Computed values

Tl$_{4}$HgSeS$_{2}$ (C2/m) / HSE06 / calculated band gap 0.13 eV
Tl$_{2}$CuF$_{4}$ (thallium copper fluoride) (Cmce) / r2SCAN+rVV10 / calculated band gap 1.33 eV
Cd2SnSe4 (P1) / r2SCAN+rVV10 / calculated band gap 1.03 eV
Ti3CoBe2Al3 (P-62m) / r2SCAN / calculated band gap 0.00 eV
VMoB$_{2}$ (vanadium molybdenum boride) (Amm2) / r2SCAN / calculated band gap 0.00 eV
vanadium pentoxide (V$_{2}$O$_{5}$) (C2/m) / r2SCAN+U / calculated band gap 2.15 eV; vs measured: V2O5 (layered bulk V2O5, Pmmn): optical gap 2.35 eV (optical measurement from earlier literature)
Na$_{2}$MnTeO$_{6}$ (P$\bar{3}$1c) / PBE / calculated band gap 1.58 eV
RbTl$_{4}$Br$_{5}$ (rubidium thallium bromide) (P4/mmm) / HSE06 / calculated band gap 2.68 eV
CsLaTe$_{2}$ (cesium lanthanum telluride) (R$\bar{3}$m) / r2SCAN+rVV10 / calculated band gap 1.89 eV
CaThBr$_{6}$ (calcium thorium bromide) (Pmma) / HSE06 / calculated band gap 3.29 eV
TlCu$_{2}$IBr$_{2}$ (Cmcm) / HSE06 / calculated band gap 3.03 eV
BaNi$_{2}$BeGe (barium nickel beryllium germanide) (Cmcm), treated as non-magnetic / r2SCAN+rVV10 / calculated band gap 0.00 eV